[DFT (r2SCAN)] cubic Ba2HgIn in Fm-3m (remark: without LO-TO splitting): highest zone-center phonon = 85 cm⁻¹
[HSE12s] tetragonal NbVC in I-42d: calculated band gap = 0.0 eV
[hybrid DFT (HSE06)] monoclinic Ca5NbO6 in C2/m: volume = 13 Å³ per atom
[DFT (r2SCAN)] ScTaO4 in C2/c, -1.2% biaxial strain in the (001) plane: lowest optical phonon at the zone centre (negative if imaginary) = 118.9 cm⁻¹
[DFT (r2SCAN)] monoclinic SrSi4O9 in C2 (remark: without LO-TO splitting): highest zone-center phonon = 1046 cm⁻¹
[DFT (r2SCAN)] tetragonal CsMgP in P4/nmm: calculated band gap = 1.7 eV
[EAM (force field)] MgCu5 in Cmmm, on the lattice of MgNi5: lowest optical phonon at the zone centre (negative if imaginary) = 87.69 cm⁻¹
[MACE-MPA-0 (machine-learned potential)] hexagonal ZnO (zinc monoxide) in P63mc: lowest optical phonon at the zone centre (negative if imaginary) = 66.41 cm⁻¹
[SOGGA] CsSrP in R-3m: calculated band gap = 0.0 eV
[DFT (PBEsol)] rhombohedral CaMgSe2 in R-3m: elastic Debye temperature = 347.4 K
[hybrid DFT (HSE06)] hexagonal ScGa2 in P6/mmm: volume = 18 Å³ per atom; vs experiment: ScGa2 (Imma): volume 18.06 Å³/atom (diffraction)
[GW (G0W0 from r2SCAN)] trigonal AgLi2LaP2 in P-3m1, +3% uniaxial strain along [0001]: calculated smallest direct gap = 0.675 eV